compound & space group & case & method & volume [Å³/atom] & lab value \\
\hline
S & P3221 & +1.5% uniaxial strain along [1-100] & PET-MAD-S 1.6+D3(BJ) (machine-learned potential) & 25 & unstrained S (Fddd): volume 25.78 Å³/atom (diffraction) \\